Computed values

We ran r²SCAN on monoclinic CaBiS₂Br (space group C2/m, No. 12) (under biaxial strain of +1% in the (010) plane) and found that its frequency of the lowest Γ-point optical mode (negative values denote imaginary frequencies) is 30.52 cm-1, its average high-frequency dielectric constant is 5.522 and its static refractive index n(0) averaged over directions is 2.350.
When Rb2BaSnI6 (space group R3) is calculated with GGA-PBEsol (remark: doubtful), the harmonic average of the effective mass of holes over crystal directions is 1.171 m₀.
When BaCaOS (space group P63mc) is calculated with GGA-PBEsol, the frequency of the lowest Γ-point optical mode (negative values denote imaginary frequencies) is 48.56 cm-1, the average high-frequency dielectric constant is 4.059, the static refractive index n(0) averaged over directions is 2.015 and the refractive index difference ne − no is -0.012.
We ran GGA-PBEsol on rhombohedral AgCNS (space group R3m, No. 160) and found that its total (electronic + ionic) dielectric constant is 5.7.
When rhombohedral PbSi₆C₂Ge₅ (space group R3m, No. 160) is calculated with HSE, the ΔEf is 0.36 eV per atom.
We ran r²SCAN on trigonal TiNb₂Si₂C₅ (space group P3m1, No. 156) and found that its frequency of the lowest Γ-point optical mode (negative values denote imaginary frequencies) is 57.35 cm-1.
When orthorhombic Rb₂Na₂TiTe₄ (space group C222, No. 21) is calculated with r²SCAN, the computed minimum direct energy gap is 1.530 eV.
We ran SCAN0 on rhombohedral CaTiO₃ (space group R3c, No. 161) and found that its computed minimum direct energy gap is 5.562 eV. In experiments on CaTiO3 (orthorhombic perovskite, Pnma), the smallest direct gap is 3.5 eV (Gamma-Gamma, approximate).
When BaCa2Br6 (space group P-31m) is calculated with PET-OMat-S (machine-learned potential), the V/N is 38.1 A^3/atom.
We ran r²SCAN on Ag2CuSiTe4 (space group I-42m) (+2% uniaxial strain along [001]) and found that its a-axis length is 5.886 angstrom, its lattice parameter c is 13.29 angstrom, its D_calc is 5.900 g/cm³, its mean nearest-neighbour distance is 2.610 angstrom, its smallest first-neighbour distance of silicon is 2.555 angstrom and its longest Si bond length in the first coordination shell is 2.555 angstrom.
We ran PET-MAD-S 1.6 (machine-learned potential) on rhombohedral Hg₇Se₃Te₄ (space group R3m, No. 160) (remark: without LO-TO splitting) and found that its ω_max(Γ) is 169 cm-1.
When monoclinic ordered CaS₀.₈Se₀.₂ (space group C2/m, No. 12) is calculated with r²SCAN (remark: doubtful), the electron effective mass is 0.42 m₀.
We ran optPBE-vdW on hexagonal KLiTe (space group P6̄m2, No. 187) (lattice fixed to that of KLiSe) and found that its computed bandgap energy is 2.26 eV.
We ran r²SCAN on tetragonal Nb₆VZn (space group I4/mmm, No. 139) (remark: doubtful) and found that its resistivity ρ at 300 K is 70.7 μΩ-cm.
We ran PET-OMat-S (machine-learned potential) on LiMgPdSn-type MnCoNiAl and found that its Voigt–Reuss–Hill shear modulus is 81.00 GPa, its Young's modulus (Voigt–Reuss–Hill average) is 209.2 GPa, its elastic tensor component C11 is 216.8 GPa, its elastic tensor component C12 is 142.5 GPa, its elastic tensor component C44 is 135.5 GPa and its Poisson's ratio (Voigt–Reuss–Hill average) is 0.291.
We ran PET-OMat-S (machine-learned potential) on Ba2LuPO6 (space group Fm-3m) and found that its compression modulus is 155 GPa.
When triclinic MgInAlSeS₃ (space group P1, No. 1) is calculated with r²SCAN, the D_calc is 3.247 g/cm³, the mean nearest-neighbour distance is 2.335 angstrom, the a-axis length is 5.749 angstrom, the lattice constant b is 5.798 angstrom, the lattice parameter c is 6.574 angstrom and the average distance between Se and its 3 nearest neighbours is 2.518 angstrom.
We ran DFT-LDA on MoN2 (space group P63/mmc) (+1.6% uniaxial strain along [1-100]) and found that its V/N is 9.3 A^3/atom.
When monoclinic ordered SrTe₀.₄S₀.₄Se₀.₂ (space group C2/m, No. 12) is calculated with GGA-PBEsol (remark: doubtful), the electron effective mass is 0.38 m₀.
We ran r2SCAN-L on Mn3Ge (space group P63/mmc) and found that its density of electronic states g(E) within roughly 0.2 eV on either side of the Fermi level is 0.704 states/eV per atom, its spin polarisation near the Fermi level is -10.76 % and its highest spin magnetic moment among all atomic sites is 1.744 Bohr magnetons. Experiment gives it an ordered moment of 2.5 μB (for Mn, roughly, at 100 K, by neutron diffraction, on a powder).
When L10 MnPd (space group P4/mmm) (+1% biaxial strain in the (001) plane) is calculated with r2SCAN+SOC, the net spin moment is 0.00 μ_B/atom.
We ran GGA-PBEsol on monoclinic SrLaYF₈ (space group C2, No. 5) and found that its largest normal-mode wavenumber at the simulation cell's Brillouin-zone center is 442.8 cm-1.
When trigonal Ta₃NbW₂C₃ (space group P3m1, No. 156) is calculated with GGA-PBEsol, the elastic tensor component C33 is 528.2 GPa, the elastic tensor component C44 is 144.3 GPa, the Poisson's ratio (Voigt–Reuss–Hill average) is 0.269, the polycrystalline P-wave velocity is 5.816 km s⁻¹, the transverse acoustic velocity vT in polycrystalline form is 3.270 km s⁻¹ and the Debye temperature ΘD from the average sound velocity is 458.5 K.
We ran PET-OMAD-S+D3(BJ) (machine-learned potential) on orthorhombic AlInSbBi (space group Pmm2, No. 25) (under biaxial strain of -0.8% in the (010) plane) and found that its frequency of the lowest Γ-point optical mode (negative values denote imaginary frequencies) is 32.95 cm-1.
We ran HSE on Au3SnSb2 (space group I4/mmm) (remark: doubtful: it includes the strain energy of another functional's geometry) and found that its ΔEf is -0.03 eV per atom.
When Pd4Al3Ga (space group Im-3m) is calculated with r²SCAN, the ΔEf is -0.81 eV per atom.
We ran GGA-PBEsol on monoclinic NaTlS₅ (space group Cm, No. 8) and found that its electron effective mass is 0.57 m₀.
We ran GGA-PBEsol on trigonal RuIr₂Ag (space group P3m1, No. 156) and found that its elastic tensor component C13 is 167.5 GPa, its elastic tensor component C33 is 404.3 GPa, its elastic tensor component C44 is 57.76 GPa, its Poisson's ratio (Voigt–Reuss–Hill average) is 0.336, its polycrystalline P-wave velocity is 4.855 km s⁻¹ and its transverse acoustic velocity vT in polycrystalline form is 2.411 km s⁻¹.
When hexagonal Sr₃Ca₃As₄P₂ (space group P6̄2m, No. 189) is calculated with PET-OMAD-S (machine-learned potential), the Debye temperature ΘD from the average sound velocity is 285.4 K.
When tetragonal Cu₂OSe (space group I4̄2d, No. 122) is calculated with DFT-LDA, the computed bandgap energy is 0.00 eV.
When hexagonal TiHfCAs (space group P6₃mc, No. 186) (lattice fixed to that of TiNbCAs) is calculated with HSE12+SOC, the density of electronic states g(E) within roughly 0.2 eV on either side of the Fermi level is 0.415 states/eV per atom.
When cubic ordered Mg₀.₅Zn₀.₅NaF₃ (space group Fm3̄m, No. 225) is calculated with GGA-PBEsol, the ΔEf is -2.81 eV per atom.